TiMo<sub>3</sub>Se<sub>2</sub>Te<sub>6</sub> (P3m1) was studied in BEEF-vdW, where its density of electronic states g(E) within roughly 0.4 eV on either side of the Fermi level equals 0.296 states/eV per atom.
The (010) surface of Pd6Cu5Ge (Cmmm) (6.3 Å film) was studied in hybrid DFT (HSE06) (remark: doubtful), where its density of electronic states g(E) within roughly 0.2 eV on either side of the Fermi level equals 0.273 states/eV per atom.
Within DFT (r2SCAN), the (11-20) Ir<sub>2</sub>Co<sub>5</sub> surface (R-3m) (3.9 Å thick film) is found to have a magnetic moment of 1.52 Bohr magnetons per atom.
Within hybrid DFT (HSE06), a neutral missing Zr atom (V<sub>Zr</sub>) (next to 1 C and 5 N) in Zr<sub>5</sub>NbCN<sub>5</sub> (P4/mmm) (48-atom supercell, elemental reference states) (remark: doubtful: it includes the strain energy of another functional's geometry) is found to have a ΔE<sub>f</sub> of 4.37 eV.
The (101) surface of Ti4Mo (I4/m) (8.7 Å film) was studied in DFT (PBEsol), where its surface energy σ equals 2.34 J m⁻².
Within hybrid DFT (HSE06), CoAuSn<sub>4</sub> (P4/mmm) (remark: doubtful: it includes the strain energy of another functional's geometry) is found to have an E<sub>f</sub> of 0.06 eV per atom.
In substituting for Zn in Sc2Cu2Zn (P4/mbm) (1 in 6) was studied in DFT (r2SCAN), where its unit-cell edge length a equals 7.074 angstrom, its lattice parameter c equals 3.409 angstrom, its doped-site bond distance d<sub>avg</sub>, averaged over the 14 nearest neighbours equals 3.107 angstrom and its relative change in mean atomic volume equals 1.161 %.
Pt<sub>6</sub>Cu<sub>3</sub>NiAl<sub>6</sub> (I4mm) was studied in DFT (r2SCAN), where its D<sub>calc</sub> equals 11.64 g/cm³, its average nearest-neighbor distance equals 2.522 angstrom, its unit-cell edge length a equals 5.549 angstrom, its lattice parameter c equals 14.66 angstrom, its mean bond length at the Cu site for 12-fold coordination equals 2.729 angstrom and its mean bond length at the Ni site for 12-fold coordination equals 2.714 angstrom.
A neutral Pb-on-Sr antisite (Pb<sub>Sr</sub>) in Sr<sub>4</sub>PbSe<sub>5</sub> (I4/m) (30-atom supercell, elemental reference states) was studied in DFT (PBEsol), where its ΔE<sub>f</sub> equals 3.13 eV.
TiW<sub>4</sub> (I4/m) was studied in DFT (PBEsol), where its elastic constant C<sub>33</sub> equals 467.3 GPa, its elastic constant C<sub>44</sub> equals 105.2 GPa, its Poisson's ratio (Voigt–Reuss–Hill average) equals 0.314, its longitudinal wave speed c<sub>L</sub> in a polycrystal equals 5.050 km s⁻¹, its transverse elastic wave velocity in the polycrystal equals 2.629 km s⁻¹ and its Debye temperature from elastic constants equals 350.8 K.
Within MACE-MPA-0 (machine-learned potential), a neutral Pt-on-Ti antisite (Pt<sub>Ti</sub>) in TiCo<sub>2</sub>Pt (P4<sub>2</sub>/mmc) (32-atom supercell, elemental reference states) is found to have a ΔE<sub>f</sub> of 2.31 eV.
Within rev-vdW-DF2, a Pt-on-Cu substitution (Pt<sub>Cu</sub>) (site 2 of 2) in SrCu (P6<sub>3</sub>/mmc) (1-in-16 replacement) is found to have a density of electronic states g(E) within roughly 0.4 eV on either side of the Fermi level of 0.578 states/eV per atom.
Within r²SCAN+D3(BJ)-ATM, the (001) VOF surface (P4<sub>1</sub>2<sub>1</sub>2) (7.6 Å thick film) is found to have a magnetic moment of 0.67 Bohr magnetons per atom.
Within DFT (LDA), a Se-on-S substitution (Se<sub>S</sub>) in Rb<sub>2</sub>Zn<sub>3</sub>S<sub>4</sub> (Ibam) (1-in-16 replacement) (remark: doubtful: it includes the strain energy of another functional's geometry) is found to have an energy of substitution of 0.47 eV.
RhPd<sub>2</sub>Pt<sub>6</sub> (Immm) was studied in hybrid DFT (HSE06), where its computed E<sub>g</sub> equals 0.00 eV.
Within hybrid DFT (HSE06), the (010) Sr<sub>2</sub>Sc<sub>2</sub>O<sub>5</sub> surface (C2/m) (8.2 Å thick film) is found to have a computed E<sub>g</sub> of 4.08 eV.
Within PET-OMat-S (machine-learned potential), MgCd3Hg3S7 (Cm) is found to have a Hill shear modulus of 17.29 GPa, a Young's modulus (Voigt–Reuss–Hill average) of 46.69 GPa and a Poisson's ratio (Voigt–Reuss–Hill average) of 0.350.
the (11-20) CaYPt<sub>4</sub>Sn<sub>2</sub> surface (P-6m2) (9.0 Å thick film) was studied in hybrid DFT (HSE06), where its electron work function equals 4.05 eV.
the (010) WSb<sub>2</sub>S surface (C2/m) (6.4 Å thick film) was studied in hybrid DFT (HSE06) (remark: doubtful: it includes the strain energy of another functional's geometry), where its surface energy σ equals 0.92 J m⁻².
Pb2InGa3O8 (R-3m) was studied in MACE-MPA-0+D3(BJ) (machine-learned potential), where its E<sub>f</sub> equals -1.70 eV per atom.
the (100) ordered Cd<sub>0.6</sub>Hg<sub>0.4</sub>S<sub>0.8</sub>Te<sub>0.2</sub> surface (Imm2) (8.5 Å thick film) was studied in hybrid DFT (HSE06), where its computed minimum direct band gap equals 1.556 eV.
the (010) Nb<sub>2</sub>IrPdSi<sub>2</sub> surface (Pmc2<sub>1</sub>) (7.3 Å thick film) was studied in r²SCAN+D3(BJ)-ATM, where its surface energy σ equals 3.03 J m⁻².
A Li-on-Pd substitution (Li<sub>Pd</sub>) (site 2 of 3) in La<sub>2</sub>Pd<sub>4</sub>AuSb<sub>3</sub> (C222) (1-in-12 replacement) was studied in TM (remark: doubtful: it includes the strain energy of another functional's geometry), where its energy of substitution equals 0.02 eV.
Within vdW-DF2, the (11-20) CsSrSbBr<sub>6</sub> surface (P312) (15.2 Å thick film) (remark: doubtful: it includes the strain energy of another functional's geometry) is found to have a surface energy σ of 0.18 J m⁻².
Within DFT (PBEsol), a Mg-on-Zn substitution (Mg<sub>Zn</sub>) in ZnSn<sub>2</sub> (I4/mcm) (1-in-8 replacement) is found to have a density of electronic states g(E) within roughly 0.4 eV on either side of the Fermi level of 0.434 states/eV per atom.
Within DFT (r2SCAN), Pt<sub>2</sub>Al<sub>3</sub> (C2/m) is found to have an atomic volume of 15.9 Å³/atom.
The (10-11) surface plane of geikielite (MgTiO<sub>3</sub>) (12.5 Å thick film) was studied in DFT (PBEsol), where its surface energy σ equals 1.41 J m⁻².
Experiment gives K3VO4 (I-42m) a volume of 17.82 Å³/atom (diffraction). K<sub>3</sub>VO<sub>4</sub> (I-42m) was studied in hybrid DFT (HSE06), where its atomic volume equals 20.3 Å³/atom.
Ti substituting for In in InAl4BAs6 (P3m1) (1 in 4) was studied in r²SCAN+rVV10 (remark: doubtful: the moment doesn't fit the electron count, so bands are partly filled on this k-mesh), where its total spin magnetic moment of the cell equals 0.778 μB and its maximum site-projected spin moment equals 0.630 μB.
the (001) NiTi<sub>2</sub>O<sub>5</sub> surface (Cmcm) (14.8 Å thick film) was studied in r²SCAN+rVV10 (remark: doubtful: it includes the strain energy of another functional's geometry), where its surface energy σ equals 1.59 J m⁻².
the (001) BiAsS<sub>3</sub> surface (Pnma) (19.5 Å thick film) was studied in hybrid DFT (HSE06), where its ionization energy equals 5.91 eV.
the (10-11) ilmenite-type MgGeO<sub>3</sub> surface (12.3 Å thick film) was studied in DFT (r2SCAN), where its surface energy σ equals 1.82 J m⁻².